{"formula": "GeSi5", "sg": "P3m1", "xc": "DFT-PBE", "volume per atom [A^3/atom]": 20.9}
{"formula": "P₂O₃", "sg": "Fd3̄m, #227", "xc": "DFT (LDA)", "volume per atom [A^3/atom]": 15.2, "measured": "P2O3 (P21/m): volume = 16.60 Å³/atom (diffraction)"}
{"formula": "RhCo2", "sg": "C2/m", "xc": "PET-OMat-S (machine-learned potential)", "volume per atom [A^3/atom]": 12.1}
{"formula": "Mo₂Co", "sg": "Fm3̄m, #225", "case": "at a pressure of 6 GPa", "xc": "SCAN", "volume per atom [A^3/atom]": 14.9}
{"formula": "K₃NaLi₄S₄", "sg": "P4̄3m, #215", "xc": "DFT-PBE", "volume per atom [A^3/atom]": 24.8}
{"formula": "monoclinic ZrO₂", "case": "uniaxially strained by -2% along [001]", "xc": "SevenNet-0 (machine-learned potential)", "volume per atom [A^3/atom]": 12.1, "measured": "unstrained ZrO2 (P21/c): volume = 11.74 Å³/atom (diffraction)"}
{"formula": "cubic BaFeO3", "sg": "Pm-3m", "case": "-1% biaxial strain in the (001) plane", "xc": "MACE-MPA-0 (machine-learned potential)", "volume per atom [A^3/atom]": 12.9, "measured": "unstrained BaFeO3 (R3m): volume = 13.08 Å³/atom (293 K, diffraction)"}
{"formula": "GaAlAs₂", "sg": "P3m1, #156", "xc": "DFT-PBEsol", "volume per atom [A^3/atom]": 22.8}
{"formula": "GeSiO₄", "sg": "P2₁, #4", "case": "uniaxially strained by -3% along [100]", "xc": "rigid-ion Morse (force field)", "volume per atom [A^3/atom]": 16.9}
{"formula": "KLaIrO4", "sg": "I4mm", "xc": "SevenNet-l3i5 (machine-learned potential)", "volume per atom [A^3/atom]": 14.3}
{"formula": "RuNiAl₄", "sg": "R3̄m, #166", "case": "+3% (101̄0) biaxial strain", "xc": "PET-OMat-S (machine-learned potential)", "volume per atom [A^3/atom]": 16.5}
{"formula": "GaBAsSb", "sg": "R3m, #160", "xc": "PET-OMAD-S (machine-learned potential)", "volume per atom [A^3/atom]": 20.2}
{"formula": "fluorite-type PtAl2", "sg": "Fm-3m", "xc": "DFT-PBE", "volume per atom [A^3/atom]": 17.6, "measured": "volume = 17.20 Å³/atom (diffraction)"}
{"formula": "Zn2SeTe", "sg": "P-4m2", "xc": "MACE-MPA-0 (machine-learned potential)", "volume per atom [A^3/atom]": 26.7}
{"formula": "YFe₃GaBi", "sg": "P6̄m2, #187", "xc": "DFT-PBEsol", "remark": "not the ground state", "volume per atom [A^3/atom]": 17.0}
{"formula": "IrRu₇Ge₂Si₆", "sg": "Pm, #6", "xc": "PET-OMat-S (machine-learned potential)", "volume per atom [A^3/atom]": 14.0}